Computed values

crystal & symmetry & case & measured & method & result \\
\hline
tetragonal V$_2$O$_5$ & I4/mmm, #139 & - & V2O5 (Pmmn): formation enthalpy -1550 kJ/mol (298 K, Kubaschewski thermochemical tables) & WC & formation energy -2.2 eV per atom \\
Ni21Sn2P6 & Fm-3m & - & - & PBE & formation energy -0.4 eV per atom \\
monoclinic Pt$_3$Zn$_3$Sn$_2$ & Pm, #6 & -0.8% uniaxial strain along [010] & - & SevenNet-0 (machine-learned potential) & energy relative to the unstrained cell 0.156 meV/atom; uniaxial stress, positive in tension -0.320 GPa \\
orthorhombic SiC & Imm2, #44 & - & SiC (cubic, F-43m): bulk modulus 225 GPa & PBEsol & bulk modulus 199 GPa \\